First-principles data

compound; symmetry; system; theory; remark; result; lab value
TaNbC; P2/m; -1% biaxial strain in the (001) plane; PBEsol; -; "longest distance from C to its first shell of neighbours 2.184 Å; strain normal to the (001) plane 0.742 %"; -
rhombohedral MoCo₃GeSi₃; #146; at a pressure of 2 GPa; PET-OMat-S (machine-learned potential); -; volume 12 Å³ per atom; -
hexagonal silica; #180; (101̄0) biaxial strain, ε = +1.5%; PBE+D3(BJ); doubtful; hole mass (harmonic mean over directions) 2.989 m_e; -
potassium iodide; -; two-dimensional crystal, in the TlI lattice; HSE06@PBE; -; electron affinity 1.5 eV; -
GaAlN2; P3m1; +1.5% biaxial strain in the (0001) plane; HSE06@PBE; -; computed smallest direct gap 3.798 eV; -
K2SbNbO6; Pmm2; -3% biaxial strain in the (100) plane, other dimensions held; RPBE; -; mean electron mass 0.27 electron masses; -
ZrNiAl-type YPdAl; -; -; r2SCAN+rVV10; -; density of states within about 0.2 eV of the Fermi level 0.632 states/eV per atom; -
MoP; P-6m2; +2% biaxial strain in the (10-10) plane; r2SCAN; -; lowest optical phonon at the zone centre (negative if imaginary) 372.5 cm⁻¹; -
MgSnO3; I4/mcm; -; HSE06; -; computed smallest direct gap 3.466 eV; -
copper; -; -; WC; -; "density of states within about 0.2 eV of the Fermi level 0.309 states/eV per atom; mean Fermi velocity 10.74 10⁵ m/s"; -
monoclinic ZrGeSi₂O₈; #5; -; PBEsol; -; computed smallest direct gap 4.476 eV; -
cubic CrHg₆; #225; -; PBEsol; -; net moment 0.6 μB per atom; -
cubic silver bromide; #225; -; PBE; without LO-TO splitting; top optical phonon 74 cm⁻¹; highest zone-centre phonon = 85 cm⁻¹ (25 K, far-infrared reflection)
cubic CaCo₂O₄; #227; -; PBEsol; -; volume 11 Å³ per atom; -
orthorhombic ScTaB₂; #31; -1.5% [010] uniaxial strain; PBEsol; -; volume 12 Å³ per atom; -
beta-NaFeO2-type zinc germanium nitride; -; (001) biaxial strain, ε = -1.5%; PBEsol; -; "lattice constant a 5.362 Å; lattice constant b 6.313 Å; lattice constant c 5.227 Å; density 6.232 g/cm³; mean distance to the nearest neighbour 1.885 Å; shortest distance from Ge to its first shell of neighbours 1.846 Å"; ZnGeN2 (Pna21): a = 5.45 Å (powder, neutron diffraction, on the paper's own axes)